tetragonal AgCu2Y3 (No. 123), on the lattice of Y3Au2Ag; r²SCAN+D3(BJ)+SOC; calculated band gap 0.00 eV
rhombohedral PtPdF6 (No. 148), -1% uniaxial strain along [0001]; DFT-r2SCAN; cell volume per atom 13.3 Å^3/atom [experimental value: unstrained PtPdF6 (R-3): volume = 13.11 Å³/atom (diffraction)]
ScTe (P63/mmc), -0.8% biaxial strain in the (0001) plane; DFT-r2SCAN (remark: without LO-TO splitting); highest-frequency Γ mode without LO–TO splitting 221 cm⁻¹
tetragonal Ta8Ge3C (No. 89); DFT-r2SCAN; cell volume per atom 15.8 Å^3/atom
tetragonal SnTl2Te (No. 122); TPSSh; cell volume per atom 39.8 Å^3/atom
tetragonal ZnPt2Sc (No. 123); optB88-vdW; cell volume per atom 16.3 Å^3/atom
orthorhombic TiLi2O3 (No. 65), on the lattice of Li2ZrO3; DFT-HSE06; frequency of the lowest Γ-point optical mode (negative values denote imaginary frequencies) -373.9 cm⁻¹
Ag3Al5 (Amm2); DFT-PBEsol; formation energy from the elements -0.05 eV atom⁻¹
trigonal AuPAs (No. 156); DFT (LDA) (remark: doubtful); mean Fermi speed 9.856 10⁵ m/s
rhombohedral Al4InN2P3 (No. 160); DFT (LDA); cell volume per atom 16.8 Å^3/atom
cubic ordered Mg0.5Zn0.5Ag (No. 225); DFT (LDA); cell volume per atom 15.5 Å^3/atom [experimental value: volume = 16.78 Å³/atom (diffraction)]
orthorhombic Ir3Ru3MoW (No. 38); DFT-HSE06; electronic density of states near the Fermi level (within about 0.2 eV) 0.313 states/eV per atom